Computed values

V2W2CN3 [Pmm2], -1% biaxial strain in the (001) plane
functional: PW91
mean atomic volume: 10 Å³ per atom

CuS [P42/mmc, tetragonal]
functional: PBE
mean atomic volume: 18 Å³ per atom
experiment: CuS (P63/mmc): volume = 16.96 Å³/atom (295 K, diffraction)

Na2ZrWCl6 [P-3m1]
functional: MACE-MPA-0 (machine-learned potential)
remark: doubtful: it relaxed to a cell whose proportions differ from the given one's by over 8%
mean atomic volume: 25 Å³ per atom

Nb3Al3C4 [P3m1, trigonal], at p = 5 GPa
functional: MACE-MPA-0 (machine-learned potential)
mean atomic volume: 12 Å³ per atom

Cu2O [Pn-3m, cubic]
functional: LDA
mean atomic volume: 12 Å³ per atom
experiment: volume = 12.97 Å³/atom (diffraction)

Ti2ZrHfGe4Si4 [C222, orthorhombic], ε_[010] = -1.5%, uniaxial
functional: r2SCAN
mean atomic volume: 16 Å³ per atom

PbWS3Se [P3m1], at 3 GPa
functional: rev-vdW-DF2
mean atomic volume: 20 Å³ per atom

GeSi5 [Pmma, orthorhombic], ε_[010] = -2.4%, uniaxial
functional: Tersoff (force field)
mean atomic volume: 20 Å³ per atom